Crystal & Space group & System & Functional & Remark & Result & measured \\
\hline
Sr3AsBi & Pm-3m & - & r2SCAN+SOC & - & atomic volume 40.2 Å³ per atom & - \\
CuAu-I-type GaAs$_{0.5}$Sb$_{0.5}$ & - & under biaxial strain of -2.4% in the (001) plane & PBE0 & - & calculated band gap 1.20 eV & unstrained GaAs0.5Sb0.5 (alloy, F-43m): band gap 0.81 eV \\
monoclinic Ge$_2$SiN$_4$ & Cc, #9 & under biaxial strain of -1.5% in the (100) plane & DFT (LDA) & doubtful & reciprocal of the direction-averaged inverse hole effective mass 1.216 m_0 & - \\
tetragonal ordered Sc$_{0.5}$In$_{0.5}$N & P4/mmm, #123 & - & DFT (LDA) & - & atomic volume 11.7 Å³ per atom & - \\
trigonal Ge$_3$C & P3m1, #156 & - & MACE-MPA-0 (machine-learned potential) & - & lowest zone-centre optic mode frequency (negative when imaginary) 50.98 cm⁻¹ & - \\
cubic ordered PdIn$_{1.25}$Ga$_{0.75}$ & P$\bar{4}$3m, #215 & - & DFT-PBEsol & doubtful & density of states within about 0.4 eV of the Fermi energy 0.339 states/eV per atom & - \\
cubic Zr$_4$C$_3$N & Pm$\bar{3}$m, #221 & - & PET-MAD-S 1.6 (machine-learned potential) & - & bulk modulus 213 GPa & - \\
TiMoTe4 & P-6m2 & - & DFT-r2SCAN & doubtful: it includes the strain energy of another functional's geometry & ΔH$_f$ -0.49 eV atom⁻¹ & - \\
orthorhombic FeOF & Pmn2$_1$, #31 & under biaxial strain of -2.4% in the (001) plane & DFT-PBEsol & - & largest on-site spin moment 3.508 μ_B; ⟨σ$_∥$⟩ (tension positive) -3.944 GPa & unstrained FeOF (tetragonal, P42/mnm): ordered moment 4.8 μB (for Fe, neutron diffraction) \\
orthorhombic ordered Zr$_{0.5}$Ti$_{0.5}$Si$_2$ & Amm2, #38 & - & DFT-PBEsol & - & ΔH$_f$ -0.71 eV atom⁻¹ & - \\
rhombohedral ordered Si$_{0.5}$Ge$_{0.5}$ & R$\bar{3}$m, #166 & [11$\bar{2}$0] axis strained uniaxially by +1% & Tersoff (force field) & - & strain energy E$_s$ 0.945 meV/atom; σ$_{uniaxial}$ (tensile > 0) 1.428 GPa & - \\
tetragonal InLiCs$_2$Cl$_6$ & P4/mmm, #123 & - & DFT-r2SCAN & - & calculated smallest direct gap 1.726 eV & - \\
rhombohedral TaBiC$_2$ & R3m, #160 & - & PBE+D3(BJ) & without LO-TO splitting & highest phonon wavenumber at q = 0 (without LO–TO splitting) 731 cm⁻¹ & - \\
cubic Al$_7$Pt$_3$ & Im$\bar{3}$m, #229 & under biaxial strain of -1% in the (110) plane & MEAM (force field) & doubtful: the cells may differ in a second way, such as a distortion that only some of them made, so their differences needn't come from the stated change & atomic volume 18.0 Å³ per atom & - \\
monoclinic Cr$_2$F$_5$ & C2/c, #15 & ferromagnetic (110) planes stacked antiferromagnetically & HSE03 & - & calculated smallest direct gap 2.487 eV; largest on-site spin moment 3.752 μ_B & Cr2F5 (C2/c): ordered moment 2.66 μB (for Cr, 2 K, neutron powder diffraction) \\
tetragonal CuZnO$_2$ & P4mm, #99 & cell parameters taken from ZnSnO$_2$ & DFT-PBEsol & - & mean magnitude of the group velocity on the Fermi surface 4.953 10⁵ m/s & - \\